Calculated properties

| compound | space group | case | functional | remark | result | experimental value |
|---|---|---|---|---|---|---|
| CdNiC₂O₆ | #148 | ε_biax = -1% in the (0001) plane | TASK | - | largest single-site spin moment (m_max) 1.731 μB | - |
| NbAu₂Zn₃ | #123 | - | DFT-r2SCAN | - | volumetric mass density 12.01 g/cm^3; avg. NN distance rNN 2.771 Å; a 2.881 Å; length of lattice vector c 11.38 Å; average Au-site bond length (8 nearest neighbors) 2.760 Å | - |
| Mg2Zn3O5 | R-3m | - | DFT-r2SCAN | - | mean atomic volume 10 Å3/atom | - |
| ordered Sn₀.₁₂₅Si₀.₈₇₅ | #8 | ε_biax = -0.8% in the (001) plane | GFN1-xTB (tight binding) | - | min. optical phonon freq. at Γ (imag. as negative) 54.42 cm^-1 | - |
| ordered Rb₀.₆Li₀.₄I | #71 | - | DFT-r2SCAN | - | min. optical phonon freq. at Γ (imag. as negative) -69.28 cm^-1; orientationally averaged refractive index in the long-wavelength limit 1.757 | - |
| ordered ZnS₀.₇₅Se₀.₂₅ | #139 | - | DFT-HSE06 | doubtful | computed smallest valence-to-conduction band gap at the same k-point 1.002 eV | - |
| LaZrPO₆ | #149 | - | r2SCAN+D3(BJ)-ATM | - | conduction-band effective mass 0.71 m0 | - |
| CaCsSCl | R3m | - | rVV10 | - | min. optical phonon freq. at Γ (imag. as negative) 74.54 cm^-1 | - |
| MnZnS2 | P-4m2 | on the lattice of MnZnSe2 | B1WC | - | magnetic moment per atom 0.0 μB/atom | - |
| LaZrSi | #129 | - | mBEEF | - | heat of formation -0.6 eV per atom | - |
| RbAg₂F₃ | #71 | - | DFT-PBEsol | - | mean atomic volume 17 Å3/atom | - |
| La₂Rh₂Ag | #10 | - | DFT-HSE06 | - | Debye temperature from elastic constants 183.3 K | - |
| YSc₂GaN₄ | #6 | - | SevenNet-0 (machine-learned potential) | - | B0 124 GPa | - |
| CuO (cupric oxide) | #131 | ε_biax = +3% in the (100) plane | DFT-HSE06 | without LO-TO splitting | maximum zone-center phonon frequency (no LO-TO splitting) 505 cm^-1 | unstrained CuO (monoclinic (tenorite), C2/c): highest zone-centre phonon 625 cm⁻¹ (powder, 300 K, Raman spectroscopy) |
| NbNiGe | #129 | - | PET-OMat-S (machine-learned potential) | without LO-TO splitting | maximum zone-center phonon frequency (no LO-TO splitting) 295 cm^-1 | - |
| fct iron platinum | - | uniaxial [100] strain of +3% | DFT-PBEsol | - | min. optical phonon freq. at Γ (imag. as negative) 165.3 cm^-1 | - |